DFT (PBE) gives Nb3V2N5 (R-3m) a volume of 10 Å³ per atom.
DFT (PBE) gives AuCu3Mg2 (R-3m, No. 166) a volume of 16 Å³ per atom.
DFT (PBEsol) gives TiGe2O6 (C2, No. 5) (+3% uniaxial strain along [001]) a volume of 16 Å³ per atom.
DFT (PBE) predicts that ordered Ba0.25Sr0.75Pb (Cm, No. 8) has a volume of 39 Å³ per atom.
PET-MAD-S 1.6 (machine-learned potential) predicts that ordered Sn0.5Ge0.5 (I-4m2, No. 119) (+2% uniaxial strain along [110]) has a volume of 24 Å³ per atom.
DFT (PBE) gives ordered ZnS0.6Se0.2Te0.2 (R3m, No. 160) (-1.2% biaxial strain in the (0001) plane) a volume of 22 Å³ per atom.
SevenNet-l3i5 (machine-learned potential) gives ordered Cd0.25Zn0.75Te (P3m1, No. 156) (+0.5% uniaxial strain along [0001]) a volume of 31 Å³ per atom.
DFT (PBEsol) predicts that In4N3Sb (P3m1, No. 156) (at 2 GPa) has a volume of 19 Å³ per atom.
PET-OMAD-S (machine-learned potential) gives BaCu2PBr (I4mm) (+1% biaxial strain in the (001) plane) a volume of 23 Å³ per atom.
DFT (PBEsol) predicts that FeBiO3 (R3c, No. 161) (-1.5% biaxial strain in the (0001) plane) (remark: not the ground state) has a volume of 11 Å³ per atom. As measured, unstrained FeBiO3 (R3c) has a volume of 12.40 Å³/atom (10 K, diffraction).
PET-OMat-S (machine-learned potential) gives cubic double perovskite WCrSr2O6 a volume of 13 Å³ per atom.
CHGNet 0.3.0 (machine-learned potential) gives L12 PtFe3 (+1% biaxial strain in the (001) plane) a volume of 13 Å³ per atom. Measurements on unstrained PtFe3 (Pm-3m) find a volume of 12.97 Å³/atom (diffraction).